BaCrF5 (space group P212121)
functional: r2SCAN+U
average volume per atom: 14 A^3/atom

LiO8U3 (space group No. 174)
functional: HSE06
average volume per atom: 14 A^3/atom

As3Mn4Rh2 (space group No. 38)
functional: r2SCAN
average volume per atom: 15 A^3/atom

Gd2O11Te4 (space group No. 15)
functional: r2SCAN
average volume per atom: 15 A^3/atom
experiment: volume = 14.67 Å³/atom (diffraction)

OTi4 (space group No. 148)
functional: r2SCAN
average volume per atom: 14 A^3/atom

In31SnN32 (space group Pm-3m)
functional: r2SCANh
average volume per atom: 13 A^3/atom

trechmannite (AgAsS2)
functional: r2SCAN+rVV10
average volume per atom: 21 A^3/atom
experiment: volume = 21.44 Å³/atom (diffraction)

MgIn2O4 (space group Imma)
functional: HSE06
average volume per atom: 12 A^3/atom